First-principles data

| Crystal | Space group | Case | Functional | Remark | Result | experiment |
|---|---|---|---|---|---|---|
| CsN$_{2}$Nb | Fd$\bar{3}$m | - | r2SCAN | - | median optical transition energy 4.340 eV | - |
| Pb$_{6}$STe$_{5}$ | C2/m | -2% biaxial strain in the (010) plane | GLLB-SC | - | m$_{e}$* 0.16 m₀ | - |
| Hg$_{2}$RbSb$_{2}$Tl | P$\bar{3}$m1 | - | MACE-MPA-0+D3(BJ) (machine-learned potential) | - | V/N 33 Å3/atom | - |
| Al$_{4}$In$_{2}$LuY | P4/mmm | - | LDA+U | - | DOS near E$_{F}$ (about ±0.2 eV) 0.401 states/eV per atom | - |
| monoclinic Y2O3 | C2/m | - | r2SCAN | - | minimum distance from Y to its nearest neighbors 2.186 Å; d$_{max}$ from Y to its first coordination shell 2.710 Å | - |
| CoGeHfLi | F$\bar{4}$3m | on the lattice of LiHfIrGe | PBEsol | - | computed direct band gap 1.648 eV | - |
| LiNi$_{5}$ | P$\bar{6}$2m | - | MACE-MPA-0 (machine-learned potential) | - | elastic modulus C$_{44}$ 51.35 GPa; ν$_{VRH}$ 0.306; polycrystalline longitudinal sound velocity 5.498 km s⁻¹; transverse acoustic velocity v$_{T}$ in polycrystalline form 2.909 km s⁻¹; θ$_{D}$ from the mean sound velocity 435.7 K | - |
| KScIn2Br6 | R3 | - | LDA | doubtful: it includes the strain energy of another functional's geometry | enthalpy of formation -1.7 eV/atom | - |
| AgIn$_{2}$Zn | R$\bar{3}$m | +2.4% biaxial strain in the (0001) plane | TM | - | DOS near E$_{F}$ (about ±0.2 eV) 0.345 states/eV per atom | - |
| Nb2Al | I4/mmm | - | PBEsol | - | V/N 17 Å3/atom | - |
| TiAg5 | P4/mmm | - | r2SCAN | - | DOS near E$_{F}$ (about ±0.2 eV) 0.455 states/eV per atom; spin polarization near the Fermi level 13.54 %; largest single-site spin moment (m$_{max}$) 0.985 Bohr magnetons | - |
| FeNi$_{3}$ | I4/mmm | on the lattice of FePd3 | PBEsol+SOC | - | net magnetization 1.2 μB/atom | unstrained FeNi3 (Pm-3m): saturation moment per atom = 1.183 μB (magnetic induction) |
| CdMg$_{7}$S$_{6}$Se$_{2}$ | P3m1 | - | r2SCANh | - | computed direct band gap 3.549 eV | - |
| α-KrF2 | I4/mmm | at 4 GPa | LDA | without LO-TO splitting | highest-frequency Γ mode without LO–TO splitting 524 1/cm | - |
| Al$_{4}$GeO$_{10}$Zr | Amm2 | - | rigid-ion Morse (force field) | without LO-TO splitting | highest-frequency Γ mode without LO–TO splitting 1066 1/cm | - |
| BaBr$_{6}$Si | Fm$\bar{3}$m | - | HSE06 | - | computed direct band gap 2.642 eV | - |
| Al$_{2}$CuIr | Cmme | - | MN15-L | - | DOS near E$_{F}$ (about ±0.2 eV) 0.075 states/eV per atom | - |
| C$_{4}$Cr$_{2}$TaW | C2/m | on the lattice of TaWV2C4 | r2SCAN | - | DOS near E$_{F}$ (about ±0.2 eV) 0.392 states/eV per atom; spin polarization near the Fermi level 17.26 %; largest single-site spin moment (m$_{max}$) 2.273 Bohr magnetons | - |
| C$_{4}$H$_{12}$Cl$_{2}$CuN$_{20}$ | P4nc | - | rVV10 | - | V/N 10 Å3/atom | volume = 10.27 Å³/atom (294 K, diffraction) |
| Co$_{3}$Cu$_{2}$Fe$_{3}$ | Cmmm | - | PET-OMat-S (machine-learned potential) | - | B$_{0}$ 166 GPa | - |
| MoO$_{2}$Zn | R$\bar{3}$m | - | PBEsol | - | DOS near E$_{F}$ (about ±0.2 eV) 0.442 states/eV per atom; avg. Fermi velocity v$_{F}$ 5.519 10⁵ m/s | - |
| CoNiPdV | Pmmm | - | LDA | - | lowest ω$_{opt}$(Γ) (< 0 if imaginary) 60.40 1/cm | - |
| CuFSSr | P4/nmm | -3.6% uniaxial strain along [001] | HSE06 | - | mean lateral strain ε$_{lat}$ 1.107 % | - |
| Ga2Al4P3As3 | Pm | - | LDA | - | m$_{e}$* 0.34 m₀ | - |
| In2GaAl2N5 | I-4m2 | - | HSE06 | - | computed direct band gap 2.091 eV | - |
| C$_{6}$H$_{4}$F$_{8}$N$_{2}$O$_{6}$ | P$\bar{1}$ | - | GW (G0W0@HSE06) | - | computed direct band gap 9.706 eV | - |
| TiRuAl | Amm2 | +3% uniaxial strain along [001], other dimensions held | rev-vdW-DF2 | - | computed energy band gap 0.0 eV | - |
| AlTa | Pm$\bar{3}$m | - | MS2 | doubtful | avg. Fermi velocity v$_{F}$ 4.698 10⁵ m/s | - |
| C$_{10}$H$_{6}$In$_{2}$F$_{4}$N$_{4}$ | C2/m | - | r2SCAN+rVV10 | doubtful: it includes the strain energy of another functional's geometry | enthalpy of formation -0.3 eV/atom | - |
| B8 BaO | - | -3% biaxial strain in the (10-10) plane | r2SCAN | - | m$_{e}$* 0.57 m₀ | unstrained BaO (phase not stated): electron mass = 0.86 m_e (500 to 700 K, polaron, Hall mobility) |
| IrAgZnGa | F-43m | on the lattice of IrRhZnGa | PBEsol | - | avg. NN distance r$_{NN}$ 2.590 Å; mean distance d$_{avg}$ of the 8 nearest atoms from the Ag site 2.590 Å | - |
| Ga4SbAs3 | P63mc | - | LDA | - | V/N 24 Å3/atom | - |